formula	symmetry	functional	theoretical energy gap [eV]	measured
delafossite AgAlO2	R-3m	HSE06	2.84	band gap = 3.2 eV (3-layer polytype, powder, diffuse reflectance)